Calculated properties

[mTASK] MgHgZnS3 (Imm2): direction-averaged hole mass m_h (harmonic mean) = 0.605 m₀
[DFT-LDA] KCdTlCl6 (P312) (remark: doubtful: it relaxed to a cell whose proportions differ from the given one's by over 8%): direction-averaged hole mass m_h (harmonic mean) = 7.670 m₀, polycrystalline shear modulus in the Voigt-Reuss-Hill approximation = 6.68 GPa, isotropic Young's modulus in the Voigt–Reuss–Hill (VRH) scheme = 18.21 GPa, elastic stiffness constant C11 = 43.77 GPa, elastic stiffness constant C12 = 27.06 GPa
[HSE] YScPd2Ga2 (P-3m1, trigonal) (remark: doubtful: it includes the strain energy of another functional's geometry): ΔH_f = -1.01 eV/atom
[DFT-LDA] YCuOSe (P4/nmm, tetragonal), pressurized to 2.5 GPa: computed energy gap = 1.26 eV [experiment: YCuOSe (tetragonal, P4/nmm) at ambient pressure: optical gap 2.58 eV (powder, direct, diffuse reflection)]
[HISS] BaTiN2 (I-42d, tetragonal): computed energy gap = 3.13 eV
[HSE] rock-salt indium(III) nitride, under uniaxial strain of +1% in the [111] direction, other dimensions fixed: computed energy gap = 0.94 eV [experiment: unstrained InN (P63mc): band gap 0.7 eV (300 K, direct)]
[r²SCAN] BeO (beryllia) (P6_3/m, hexagonal), pressurized to 3 GPa: frequency of the lowest Γ-point optical mode (negative values denote imaginary frequencies) = 243.1 cm⁻¹, κ_l,avg (300 K) = 82.40 W m⁻¹ K⁻¹, lattice thermal conductivity perpendicular to the c axis at 300 K = 54.24 W m⁻¹ K⁻¹, phonon thermal conductivity along the c-axis at 300 K = 138.7 W m⁻¹ K⁻¹, directionally averaged lattice thermal conductivity at 300 K without isotope scattering = 82.62 W m⁻¹ K⁻¹ [experiment: BeO (P63mc) at ambient pressure: thermal conductivity 270 W/(m K) (ceramic, 298 to 573 K), thermal conductivity 250 W/(m K) (substrate); BeO (bromellite, P63mc) at ambient pressure: thermal conductivity 370 W/(m K) (in the basal plane)]
[DFT-LDA] Rb2ZnGeSe4 (I-42m), -3% biaxial strain in the (100) plane, other dimensions held: computed energy gap = 1.31 eV
[HSE06+BSE] KRb2F3 (I4/mmm, tetragonal): exciton binding energy (lowest direct state) = 1.469 eV, energy of the first bright exciton = 3.603 eV, refractive index at λ = 589 nm from the Bethe–Salpeter equation = 1.454
[r²SCAN] PdSnSe2 (R-3m): volume per atom = 21.3 Å3/atom
[HSE] LuMoO4Cl (P-1): frequency of the lowest Γ-point optical mode (negative values denote imaginary frequencies) = 65.03 cm⁻¹
[AM05] BiTaO4 (bismuth tantalate) (I4_1/a, tetragonal): volume per atom = 13.3 Å3/atom [experiment: BiTaO4 (Pnna): volume 13.72 Å³/atom (diffraction)]
[HSE] Hf2Ru (P-3m1, trigonal) (remark: without LO-TO splitting): highest phonon wavenumber at q = 0 (without LO–TO splitting) = 185 cm⁻¹
[PBEsol+DMFT] RhGaS (Pmn2_1, orthorhombic): highest long-lived on-site d-electron moment in the paramagnetic (PM) phase = 0.025 Bohr magnetons, largest instantaneous d-electron local moment = 1.215 Bohr magnetons
[BLYP] K4Pd2S3O3 (Cm) (remark: doubtful): electron band mass = 1.42 m₀
[HSE12] CdHg5Te6 (P3m1, trigonal), under uniaxial strain of +1.6% in the [0001] direction, other dimensions fixed: computed energy gap = 0.26 eV
[GGA-PBEsol] Ga2AlNAs2 (I-4m2): polycrystalline shear modulus in the Voigt-Reuss-Hill approximation = 46.36 GPa, isotropic Young's modulus in the Voigt–Reuss–Hill (VRH) scheme = 118.8 GPa, elastic stiffness constant C11 = 163.9 GPa, elastic stiffness constant C12 = 43.00 GPa, elastic stiffness constant C13 = 67.48 GPa, elastic stiffness constant C33 = 132.0 GPa
[optB86b-vdW] Hf2TiMoN4 (P2/m, monoclinic) (remark: doubtful: it includes the strain energy of another functional's geometry): ΔH_f = -1.59 eV/atom
[r²SCAN] Ti6O (P-31m, trigonal), under uniaxial strain of +2% in the [11-20] direction, other dimensions fixed: electronic density of states near the Fermi level (within about 0.2 eV) = 0.710 states/eV per atom, strain energy per atom = 4.247 meV atom⁻¹, axial stress under uniaxial loading (tensile positive) = 4.378 GPa
[DFT-LDA] Ga3PAsSb (Cm, monoclinic): computed energy gap = 0.15 eV
[HSE] Sr2AuO2Cl (R-3m, rhombohedral): computed energy gap = 3.82 eV
[GGA-PBEsol] Ta3CuZn2 (P4/mmm, tetragonal): volume per atom = 15.1 Å3/atom
[HSE] MgYScIn (F-43m, cubic): frequency of the lowest Γ-point optical mode (negative values denote imaginary frequencies) = 141.5 cm⁻¹
[r²SCAN] Rb4Br2IClF4 (Amm2, orthorhombic), with the lattice vectors of Cs4Br2IClF4: frequency of the lowest Γ-point optical mode (negative values denote imaginary frequencies) = -36.09 cm⁻¹, orientationally averaged electronic relative permittivity ε_r,∞ = 2.410, isotropically averaged refractive index n(λ → ∞) = 1.552